Simulation summary

When MgScCu2 (space group Fm-3m) (ε_biax = -1% in the (111) plane) is calculated with DFT (r2SCAN), the lattice constant a is 6.318 Å, the density is 5.171 g/cm³, the mean distance to the nearest neighbour is 2.725 Å, the shortest distance from Cu to its first shell of neighbours is 2.723 Å, the longest distance from Cu to its first shell of neighbours is 2.775 Å and the strain normal to the (111) plane is 0.617 %.
We ran DFT (PBEsol) on Rb2HOBr (space group P2_1/m) (under uniaxial strain of -0.5% in the [001] direction) and found that its static permittivity is 6.6.
We ran DFT (r2SCAN) on Hg6ZnS2Se5 (space group R3m) (+1.12% shear deformation between [0001] and [1-100]) and found that its mean distance to the nearest neighbour is 2.578 Å, its shortest distance from Zn to its first shell of neighbours is 2.448 Å and its longest distance from Zn to its first shell of neighbours is 2.552 Å.
We ran hybrid DFT (HSE06) on HfZr5C3N3 (space group P3m1) (at the lattice parameters of HfNb5C3N3) and found that its density of states within about 0.4 eV of the Fermi level is 0.172 states/eV per atom.
When CoAuIn3 (space group P3m1) (under an applied pressure of 3 GPa) is calculated with DFT (r2SCAN), the phonon-limited resistivity at 300 K is 10.0 μΩ cm.
When wolframite-type InVO4 (space group P2/c) is calculated with DFT (PBEsol), the volume is 11.0 Å³/atom. In experiments on InVO4 (Cmcm), the volume is 13.53 Å³/atom (diffraction).
We ran hybrid DFT (HSE06) on GeSiCSn (space group P3m1) (under an applied pressure of 5 GPa) and found that its density of states within about 0.2 eV of the Fermi level is 0.013 states/eV per atom.
We ran DFT (r2SCAN) on KBiW2O8 (space group I-4) and found that its lowest optical phonon at the zone centre (negative if imaginary) is -29.05 cm⁻¹, its mean electronic relative permittivity is 4.338, its long-wavelength refractive index (mean over directions) is 2.083 and its birefringence (extraordinary less ordinary index) is -0.060.
When Sc2InGaN4 (space group Amm2) (-3.6% uniaxial strain along [100]) is calculated with PET-OMat-S (machine-learned potential), the energy relative to the unstrained cell is 10.15 meV/atom and the uniaxial stress, positive in tension is -6.521 GPa.
We ran DD-RSH-CAM on Ga5Sc3N8 (space group P3m1) (at the lattice parameters of Ga5Al3N8) and found that its theoretical smallest direct gap is 4.698 eV.
When MgBeZn4Te6 (space group P3m1) is calculated with PET-OMat-S (machine-learned potential), the shear modulus (Hill average) is 19.63 GPa, the Young's modulus (Hill average) is 51.04 GPa, the elastic constant C11 is 72.15 GPa, the elastic constant C12 is 29.58 GPa, the elastic constant C13 is 24.19 GPa and the elastic constant C33 is 82.76 GPa.
When zinc-blende SiGe (ε_biax = +3.6% in the (111) plane) is calculated with HLE17, the theoretical smallest direct gap is 0.691 eV.
We ran r2SCAN+D3(BJ) on CsMgTlF4 (space group I4mm) and found that its hole mass (harmonic mean over directions) is 1.253 m_e.
We ran DFT (r2SCAN) on RbCuCl2 (space group P4/nmm) and found that its energy of formation is -1.38 eV/atom.
When Zr2PbGeS6Se2 (space group Cm) (under biaxial strain of +1% in the (100) plane, other dimensions fixed) is calculated with rVV10, the lowest optical phonon at the zone centre (negative if imaginary) is 24.46 cm⁻¹.
We ran DFT (r2SCAN) on Ta2NbAu6 (space group R-3m) and found that its theoretical band gap is 0.00 eV.
We ran DD-r2SCANH on TlInCl3 (space group R3) (ε_biax = +0.75% in the (0001) plane) and found that its theoretical band gap is 3.67 eV.
We ran MS-PBEl on LiMgAs (space group F-43m) and found that its energy of formation is -0.78 eV/atom.
We ran r2SCAN+D3(BJ) on Mg5S3Se2 (space group I-4m2) and found that its mean electron mass is 0.25 m_e.
When Y2Mn2CoCuGe4 (space group C222) is calculated with DFT (r2SCAN), the energy of formation is -0.58 eV/atom.
We ran PBEsol+U on Mg7ZnO8 (space group Cmmm) and found that its theoretical band gap is 3.84 eV.
When rock-salt TiN (space group Fm-3m) (+1% biaxial strain in the (111) plane) is calculated with SCAN+rVV10, the volume is 9.6 Å³/atom. When unstrained TiN (Fm-3m) is measured, the volume is 9.49 Å³/atom (diffraction).
When B2AsSb (space group R3m) (+2.4% biaxial strain in the (0001) plane) is calculated with PBEsol on HSE06 bands+SOC, the electron mobility at 300 K (mean over directions) is 365.0 cm²/(V s), the electron mobility at 300 K (in the strained plane, on average) is 419.9 cm²/(V s), the electron mobility at 300 K (normal to the strained plane) is 255.2 cm²/(V s) and the hole mobility at 300 K (in the strained plane, on average) is 3451 cm²/(V s).
When Al3InSi2O10 (space group Pnn2) (on the lattice of Al3GaSi2O10) is calculated with DFT (r2SCAN), the static permittivity is 11.0.